Computed values

[r²SCAN] hexagonal ReB2: density of states within about 0.2 eV of the Fermi energy = 0.202 states/eV per atom
[PBEsol] ZnO (F-43m), +1% uniaxial strain along [001]: S-wave velocity of the polycrystalline material = 2.607 km s⁻¹, θ_D from elastic constants = 384.9 K; vs experiment: unstrained ZnO (P63mc): transverse speed of sound = 3 km/s; unstrained ZnO (wurtzite, P63mc): Debye temperature = 416 K (calorimetric, low-temperature limit)
[MACE-MPA-0 (machine-learned potential)] Al1 Cu1 Ni1 (I4mm): mean atomic volume = 12 Å^3/atom
[PBEsol] C2 Si1 W1 (P3m1): direction-averaged ρλ = 17.18 10⁻¹⁶ Ω m², resistivity–mean free path product in the basal plane = 16.93 10⁻¹⁶ Ω m², ρλ product along [001] = 17.68 10⁻¹⁶ Ω m², Voigt-Reuss-Hill Poisson ratio ν_VRH = 0.296, aggregate compressional wave velocity V_P = 6.707 km s⁻¹, S-wave velocity of the polycrystalline material = 3.610 km s⁻¹
[r²SCAN] Ag1 Pt2 Ti1 (P-6m2): minimum optical phonon frequency ω_min at the Γ point (imaginary modes negative) = 48.06 1/cm
[SCAN] In1 P1, ε_[001] = -1.5%, uniaxial: conduction-band effective mass = 0.07 mₑ; vs experiment: unstrained In1 P1 (F-43m): electron mass = 0.077 m_e (conductivity)
[PBEsol] ordered Ta0.5Nb0.5Si2 (P4/mmm): formation energy = -0.5 eV/atom
[AM05] Al, (111) biaxial strain, ε = +1.6%: resistivity–mean free path product in the basal plane = 4.926 10⁻¹⁶ Ω m², ρλ product along [001] = 5.302 10⁻¹⁶ Ω m², energy relative to the unstrained structure = 3.647 meV per atom, average in-plane stress (σ_xx + σ_yy)/2 (tensile > 0) = 2.428 GPa
[PBE] Ca2 N2 Zn1 (I4/mmm), (001) biaxial strain, ε = +1.6%: energy relative to the unstrained structure = 3.548 meV per atom, average in-plane stress (σ_xx + σ_yy)/2 (tensile > 0) = 2.354 GPa, hole effective mass (harmonic mean over directions) = 0.760 mₑ
[PBEsol] C3 Hf2 Zr1 (Immm): mean atomic volume = 12 Å^3/atom
[LAK] L12 TiPd3 (remark: doubtful): density of states within about 0.2 eV of the Fermi energy = 0.366 states/eV per atom
[PBE] marcasite RuP2 (remark: doubtful): hole effective mass (harmonic mean over directions) = 0.252 mₑ
[GFN1-xTB (tight binding)] C4 Si3 W1 (P3m1) (remark: without LO-TO splitting): top zone-centre optical mode = 768 1/cm
[PET-OMAD-S (machine-learned potential)] CuAl2-type Zr2Fe (remark: without LO-TO splitting): top zone-centre optical mode = 203 1/cm
[PBE0@PBE] Rb6 Se2 Te1 (Immm): calculated electronic band gap = 3.4 eV
[PBE] zinc-blende BP (F-43m), +1.5% biaxial strain in the (110) plane: conduction-band effective mass = 0.32 mₑ; vs experiment: unstrained BP (zincblende, F-43m): electron mass = 0.67 m_e (300 K)
[LDA] B1 PbSe, ε_[001] = +4.5%, uniaxial (remark: doubtful: the gap is so narrow that the bands may be crossed or inverted): calculated lowest direct band-gap energy E_dir = 0.059 eV; vs experiment: unstrained PbSe (rocksalt, Fm-3m): smallest direct gap = 0.29 eV (300 K)
[PBE] Al2PSb (P-4m2), at 4 GPa: mean atomic volume = 24 Å^3/atom
[PBEsol] Te1 Y1 (P-6m2): density of states within about 0.2 eV of the Fermi energy = 1.320 states/eV per atom, average v_F = 2.726 10⁵ m/s, intraband plasma frequency ω_p (isotropic average) = 3.628 eV, intraband plasma energy for polarisation parallel to the basal plane = 3.743 eV, intraband plasma frequency ω_p (E ∥ c) = 3.387 eV, direction-averaged ρλ = 12.89 10⁻¹⁶ Ω m²
[PET-OMAD-S (machine-learned potential)] Mg1 Te3 Zn2 (I-4m2): mean atomic volume = 30 Å^3/atom
[PBE] Pb1 S2 Zn1 (P-4m2): calculated lowest direct band-gap energy E_dir = 1.588 eV
[PBE+D3(BJ)] Br2 Hg1 (R-3m) (remark: without LO-TO splitting): top zone-centre optical mode = 136 1/cm
[PBEsol] As4 La3 Sc1 (Pm-3m): shear modulus (VRH average) = 42.70 GPa, polycrystalline Young's modulus (Hill) = 107.2 GPa, max. Γ phonon freq. (computed cell) = 181.0 1/cm, alloy formation enthalpy from the Fm-3m parent compounds ScAs and LaAs = 108.7 meV per atom, Voigt-Reuss-Hill Poisson ratio ν_VRH = 0.255, aggregate compressional wave velocity V_P = 4.681 km s⁻¹
[PET-OMAD-S (machine-learned potential)] In1 N1, at 1.5 GPa: elastic stiffness coefficient c44 = 42.87 GPa, Voigt-Reuss-Hill Poisson ratio ν_VRH = 0.342, aggregate compressional wave velocity V_P = 5.380 km s⁻¹, S-wave velocity of the polycrystalline material = 2.636 km s⁻¹, θ_D from elastic constants = 354.7 K; vs experiment: In1 N1 (P63mc): C44 = 55 GPa (film, grazing-incidence inelastic x-ray scattering); In1 N1 (P63mc) at ambient pressure: Debye temperature = 660 K (298 K)